Computed values

1. ordered W0.5Mo0.5N in P3m1, No. 156, uniaxial [11-20] strain of +1.2%: GGA-PBE DOS within ~0.2 eV of E_F 0.356 states/eV per atom, elastic strain energy 2.423 meV per atom, σ_uniaxial (tensile > 0) 6.095 GPa
2. Ag5In3O4 in Cm, No. 8, at 10 GPa: PBEsol0 calculated E_g 0.00 eV
3. CMo3N3Ti in P3m1, No. 156, +1.12% [1-100]/[0001] shear strain: r2SCAN meta-GGA DOS within ~0.2 eV of E_F 0.309 states/eV per atom, elastic strain energy 0.923 meV per atom, τ 2.624 GPa
4. NbW7 in P-4m2, No. 115, uniaxial [100] strain of -0.8%: DFT-LDA calculated E_g 0.00 eV
5. AgBr6Na2Y in Fm-3m, No. 225: r2SCAN meta-GGA hole effective mass (harmonic mean over directions) 0.692 m0
6. beta-zirconium in Im-3m, No. 229: r2SCAN meta-GGA DOS within ~0.2 eV of E_F 1.736 states/eV per atom, mean magnitude of the group velocity on the Fermi surface 4.009 10⁵ m/s
7. scheelite-type hafnium germanate, uniaxially strained by +2.25% along [110], zero transverse strain: r2SCAN meta-GGA elastic strain energy 6.719 meV per atom, σ_uniaxial (tensile > 0) 9.114 GPa
8. beta-hafnium nitride chloride, +2.4% biaxial strain parallel to (0001), zero out-of-plane strain: PBE+D3(BJ) elastic strain energy 15.09 meV per atom, average in-plane stress (tensile positive) 5.570 GPa
9. NiV2 in Fm-3m, No. 225, at 3 GPa: GGA-PBE minimum optical phonon frequency ω_min at the Γ point (imaginary modes negative) 224.8 cm^-1
10. cotunnite-type barium chloride: PBE+D3(BJ) a 7.831 angstrom, lattice parameter b 4.721 angstrom, length of lattice vector c 9.412 angstrom, density 3.975 g/cm3, mean NN distance 3.104 angstrom, minimum nearest-neighbour distance for Ba 3.057 angstrom; vs measured: a = 7.865, b = 4.731, c = 9.421 Å (quoted from Brackett et al., on the paper's own axes), density = 3.856 g/cm³ (α)
11. ordered PtGe0.25Si0.75 in R3m, No. 160: vdW-DF-C09 enthalpy of formation -0.47 eV atom⁻¹
12. ordered Sc0.5In0.5N in C2/m, No. 12, (001) biaxial strain, ε = +1.6%: GGA-PBEsol calculated minimum vertical band gap 1.009 eV
13. ordered Ta0.25Nb0.75C in Imm2, No. 44: revPBE enthalpy of formation -0.23 eV atom⁻¹
14. Fe4Co3Ni in Pmm2: GGA-PBE DOS within ~0.2 eV of E_F 0.970 states/eV per atom, spin polarization near the Fermi level -62.43 %, maximum local spin moment 2.567 μB
15. YScN2 in Fd-3m: PET-OMat-S (machine-learned potential) arithmetic mean of the Voigt and Reuss shear moduli 126.7 GPa, E_Hill 304.6 GPa, largest normal-mode wavenumber at the simulation cell's Brillouin-zone center 575.2 cm^-1, relative energy E_rel (reference: P4/mmm ordering) -30.83 meV per atom, polycrystalline Poisson's ratio ν (Hill average) 0.202, longitudinal sound velocity v_l (polycrystalline) 8.139 km s⁻¹
16. AlAs3Ga2 in Imm2, No. 44, (001) biaxial strain, ε = +4.5%: AM05 (remark: doubtful: the gap is so narrow that the bands may be inverted) m_e* 0.03 m0
17. FeSi-type GeRu, (111) biaxial strain, ε = -1%: GGA-PBEsol volume 14.0 Å3/atom
18. ordered Mg0.75Zn0.25O in Pm-3m, No. 221: GGA-PBE calculated E_g 2.16 eV
19. AuKS5 in Ibam, No. 72: GGA-PBE maximum distance from Au to its first-shell neighbors 2.320 angstrom
20. CCd2K4S2 in P4/mmm, No. 123, at 1 GPa: revPBE calculated E_g 0.00 eV
21. marcasite-type iron diselenide: r2SCAN meta-GGA volume 16.4 Å3/atom; vs measured: volume = 16.61 Å³/atom (diffraction)
22. Ga2O3 in C2/m, on the lattice of Al2O3: GGA-PBEsol mean NN distance 1.814 angstrom, Ga-site bond distance averaged over the first neighbor shell 1.881 angstrom
23. GeSi2 in P3m1, No. 156, uniaxial [0001] strain of +1%: r2SCAN meta-GGA volume 21.1 Å3/atom
24. MgO6Sn5 in P4mm, No. 99: HSE06@PBE calculated minimum vertical band gap 2.111 eV